First-principles data

Sr₂NiN₂ (I4/mmm) by HSE → computed VBM–CBM gap 2.55 eV
LuZn2PS2 (P63mc) by HSE → computed VBM–CBM gap 1.93 eV
LiPrPtSn (Cmc2₁) by HSE (remark: 4f levels left out) → computed VBM–CBM gap 0.00 eV
CaScMoO₄ (Imma) by r2SCAN+U → computed VBM–CBM gap 3.44 eV
Mg₂MnCu₃ (R3m) by r²SCAN → computed VBM–CBM gap 0.00 eV
EuF₂ (europium(II) fluoride) (P6₃/mmc) by r²SCAN → computed VBM–CBM gap 0.64 eV
Mn₃Sb₂As (P6₃/mmc) by r²SCAN → computed VBM–CBM gap 0.00 eV
Li₄AgI₅ (R3m) by HSEsol → computed VBM–CBM gap 3.63 eV
demicheleite-(Br) (bismuth sulfobromide) by HSE → computed VBM–CBM gap 2.63 eV [measured: band gap 1.88 eV (SbSI type)]
Ba₃Sr₄O₇ (Immm) by r²SCAN → computed VBM–CBM gap 2.88 eV
Na2CoO3 (Cmc21) by GGA-PBE → computed VBM–CBM gap 0.53 eV
B2H6 (P21/c) by r2SCAN+D4 → computed VBM–CBM gap 5.83 eV
HfIr₂B₂ (Fddd) by r²SCAN → computed VBM–CBM gap 0.00 eV
ScPtZn (Cmcm) by GGA-PBE → computed VBM–CBM gap 0.00 eV
CsZrF5 (P4/mmm) by HSE → computed VBM–CBM gap 8.23 eV
RbSc₂SbS₅ (C2/m) by HSE → computed VBM–CBM gap 2.10 eV
Pb₂Sb₂Te₅ (P3̄m1) by r2SCAN+rVV10 → computed VBM–CBM gap 0.54 eV
K₄HfSe₄ (I4̄2m) by HSE → computed VBM–CBM gap 3.46 eV
TiFeH₆ (F4̄3m) by r²SCAN → computed VBM–CBM gap 1.99 eV
Cs₂AcTe₂ (R3̄m) by optB86b-vdW → computed VBM–CBM gap 0.00 eV
Ba(OH)₂·H₂O (Pm) by HSE → computed VBM–CBM gap 6.39 eV
Ti₄Co₂N (Fd3̄m) by r²SCAN → computed VBM–CBM gap 0.00 eV
SrSnP (P4/nmm) by r²SCAN → computed VBM–CBM gap 0.00 eV [measured: band gap 0 eV (a metal, no gap)]
Sr₂SnTe₃ (Imm2) by HSE → computed VBM–CBM gap 1.22 eV